Calculated properties

PBEsol gives CoSi2 (P6/mmm) a mean atomic volume of 12.1 A^3/atom. When CoSi2 (Fm-3m) is measured, the volume is 12.87 Å³/atom (diffraction).
GFN1-xTB (tight binding) gives ordered W₀.₅Mo₀.₅SSe (#187) (remark: doubtful: it relaxed to a cell whose proportions differ from the given one's by over 8%) a mean atomic volume of 18.2 A^3/atom.
PET-OMAD-S (machine-learned potential) gives ordered NiSi₀.₂₅Ge₀.₇₅ (#6) a mean atomic volume of 12.8 A^3/atom.
rev-vdW-DF2 gives TaS2 (R-3m) a mean atomic volume of 19.6 A^3/atom. As measured, TaS2 (Fmm2) has a volume of 35.06 Å³/atom (diffraction).
PBEsol predicts that BaPbSn2O6 (P4/mmm) (-0.5% uniaxial strain along [100]) has a mean atomic volume of 13.8 A^3/atom.
PBEsol gives ordered Ba₀.₅Sr₀.₅TiO₃ (#8) ((001) biaxial strain, ε = +2%) a mean atomic volume of 12.5 A^3/atom.
PET-OMAD-S (machine-learned potential) predicts that hexagonal InGaO₃ (#194) ((0001) biaxial strain, ε = +2%) has a mean atomic volume of 11.8 A^3/atom. Experiment gives unstrained InGaO3 (P63/mmc) a volume of 11.42 Å³/atom (diffraction).
PBEsol gives MgZrH₃ (#63) a mean atomic volume of 10.3 A^3/atom.
PBE predicts that GeSi₂O₆ (#21) (+0.5% uniaxial strain parallel to [001]) has a mean atomic volume of 14.9 A^3/atom.
rVV10 predicts that PbSe (#194) has a mean atomic volume of 30.2 A^3/atom. Measurements on PbSe (Fm-3m) find a volume of 28.45 Å³/atom (120 K, diffraction).
PBE gives CrFeCN (P3m1) (-2.4% biaxial strain in the (0001) plane) a mean atomic volume of 9.6 A^3/atom.
SevenNet-0 (machine-learned potential) predicts that Fe₂Co₂Ni (#160) has a mean atomic volume of 11.2 A^3/atom.
PBEsol predicts that NaSbTe₂ (#166) has a mean atomic volume of 30.9 A^3/atom.
PBEsol predicts that RhCuAl₂ (#123) has a mean atomic volume of 13.0 A^3/atom.
optB88-vdW gives ordered Mo₀.₅W₀.₅STe (#187) ((0001) biaxial strain, ε = +1.5%) a mean atomic volume of 22.9 A^3/atom.
rev-vdW-DF2 predicts that YLuCl₆ (#5) has a mean atomic volume of 28.7 A^3/atom.
PBEsol predicts that paraelectric LiNbO3 (R-3c) (-0.5% biaxial strain in the (11-20) plane) has a mean atomic volume of 10.5 A^3/atom. In the lab, unstrained LiNbO3 (R-3c) shows a volume of 10.29 Å³/atom (diffraction).
MACE-MPA-0 (machine-learned potential) predicts that TaNb2N3 (Amm2) (-1% uniaxial strain along [100]) has a mean atomic volume of 10.8 A^3/atom.
MACE-MPA-0+D3(BJ) (machine-learned potential) predicts that ordered Ba₀.₅Sr₀.₅ZrO₃ (#123) has a mean atomic volume of 14.9 A^3/atom.
PBEsol predicts that ZnS (#186) (initially P63mc) has a mean atomic volume of 19.2 A^3/atom. In the lab, it shows a volume of 19.78 Å³/atom (16-layer polytype, diffraction).
MACE-MPA-0+D3(BJ) (machine-learned potential) predicts that NaBaTiNbO₆ (#216) has a mean atomic volume of 12.8 A^3/atom.
PBE gives monoclinic AlNbO₄ ((100) biaxial strain, ε = +4.5%) a mean atomic volume of 12.7 A^3/atom.
MACE-MPA-0 (machine-learned potential) predicts that BaTiO3 (Amm2) (+4.5% uniaxial strain along [100]) has a mean atomic volume of 13.6 A^3/atom. Experimentally, unstrained BaTiO3 (Amm2) has a volume of 12.85 Å³/atom (diffraction).
PBE gives ordered Ga₀.₇₅In₀.₂₅Bi (#8) a mean atomic volume of 35.1 A^3/atom.
rigid-ion Morse (force field) predicts that BaAl₂ZrO₆ (#11) has a mean atomic volume of 13.3 A^3/atom.
SevenNet-0 (machine-learned potential) gives Ba₃ZrHf₂O₉ (#123) a mean atomic volume of 15.0 A^3/atom.
r²SCAN gives HgIn₂S₄ (#111) a mean atomic volume of 26.1 A^3/atom. When HgIn2S4 (Fd-3m) is measured, the volume is 22.57 Å³/atom (diffraction).
PET-MAD-S 1.6 (machine-learned potential) gives SrCdF₄ (#129) a mean atomic volume of 14.5 A^3/atom.
PBE gives ordered Hf₀.₅Zr₀.₅GeO₄ (#82) ((100) biaxial strain, ε = +1%) a mean atomic volume of 10.8 A^3/atom.
MACE-MPA-0 (machine-learned potential) gives ordered Ge₀.₃Si₀.₇ (#160) (1.5 GPa) a mean atomic volume of 20.9 A^3/atom.
GFN1-xTB (tight binding) gives Ga₂TiO₅ (#15) (+1.6% uniaxial strain parallel to [010]) a mean atomic volume of 10.1 A^3/atom.
PBE gives orthorhombic MgSiN₂ (+1% uniaxial strain parallel to [100]) a mean atomic volume of 10.9 A^3/atom.